DFT results

At the DFT-r2SCAN level, güggenite (Cu2MgO3) shows a formation energy per atom of -1.47 eV atom⁻¹.

At the DFT-r2SCAN level, Cu4Hg8Ga3NbS16 (I-4) shows a formation energy per atom of -0.44 eV atom⁻¹.

At the r2SCAN+rVV10 level, Ag3Tl3P2 (R-3m) shows a formation energy per atom of 0.09 eV atom⁻¹.

At the DFT-r2SCAN level, Ti5Nb5Ge6 (Amm2) shows a formation energy per atom of -0.61 eV atom⁻¹.

According to r2SCAN+rVV10, Mn3Pd5Sn2 (R-3m) has a formation energy per atom of -0.53 eV atom⁻¹.

According to DFT-HSE06, La4CoO8 (Cmmm) has a formation energy per atom of -2.89 eV atom⁻¹.

At the DFT-r2SCAN level, La3Ni3Al (Cmcm) shows a formation energy per atom of -0.36 eV atom⁻¹.

At the DFT-PBEsol level, Ti8C3N2 (C2/m) shows a formation energy per atom of -1.15 eV atom⁻¹.

At the r2SCAN+rVV10 level, InAsTe3 (R3m) shows a formation energy per atom of -0.15 eV atom⁻¹.

According to r2SCAN+rVV10, Sb2Se3 (P21/c) has a formation energy per atom of -0.26 eV atom⁻¹. In the lab, Sb2Se3 (Pnma) shows a formation enthalpy of -128 kJ/mol, or -0.265 eV per atom (at 298.15 K, by direct synthesis calorimetry).

According to r2SCAN+rVV10, Pb31SnSe32 (Pm-3m) has a formation energy per atom of -0.66 eV atom⁻¹.

According to DFT-r2SCAN, AgGaTeSe (I212121) has a formation energy per atom of -0.43 eV atom⁻¹.

According to DFT-r2SCAN, Hf3MnRu4 (P4/mmm) has a formation energy per atom of -0.65 eV atom⁻¹.

At the revTPSS level, Co2Al5 (P63/mmc) shows a formation energy per atom of -0.43 eV atom⁻¹. Experiment gives it a formation enthalpy of -70 kcal/mol (hexagonal).

At the DFT-HSE06 level, ZnAlPSe (R3m) shows a formation energy per atom of -0.79 eV atom⁻¹.

According to DFT-r2SCAN, triple perovskite Ba3CoNb2O9 has a formation energy per atom of -2.96 eV atom⁻¹.